- NaCl-type SnSe: PBEsol mean atomic volume 26.2 Å3/atom [observed: volume = 27.27 Å³/atom (diffraction)]
- ordered In₀.₅Ga₀.₅Te (space group P-3m1, trigonal): PBE+D3(BJ) mean atomic volume 32.6 Å3/atom
- KO4I (space group I41/a): PBE mean atomic volume 18.6 Å3/atom [observed: volume = 17.49 Å³/atom (diffraction)]
- Ga₆AsSb₅ (space group P3m1, trigonal): SevenNet-0 (machine-learned potential) mean atomic volume 29.0 Å3/atom
- InGa₄AsSb₄ (space group R3m, rhombohedral), biaxial ε∥ = +1%, (0001) plane: PBEsol mean atomic volume 29.0 Å3/atom
- SnSi₂CGe₂ (space group P3m1, trigonal), biaxial ε∥ = +1%, (0001) plane: r2SCAN mean atomic volume 19.8 Å3/atom
- simple cubic Sb: BLYP mean atomic volume 33.0 Å3/atom [observed: volume = 31.55 Å³/atom (diffraction)]
- CaCu5-type SrCu₅: LDA mean atomic volume 14.8 Å3/atom [observed: volume = 16.21 Å³/atom (diffraction)]
- Ti2WMoC4 (space group C2/m), +2% biaxial strain in the (001) plane: PBE mean atomic volume 10.6 Å3/atom
- TiAl (space group P-6m2): PET-OMat-S (machine-learned potential) mean atomic volume 16.6 Å3/atom
- MnCoPdNi (space group Pmm2, orthorhombic), biaxial ε∥ = +3%, (001) plane: MACE-MPA-0 (machine-learned potential) mean atomic volume 13.4 Å3/atom
- KLiH₂Se₂ (space group P-4m2, tetragonal): RPBE+D3 mean atomic volume 22.8 Å3/atom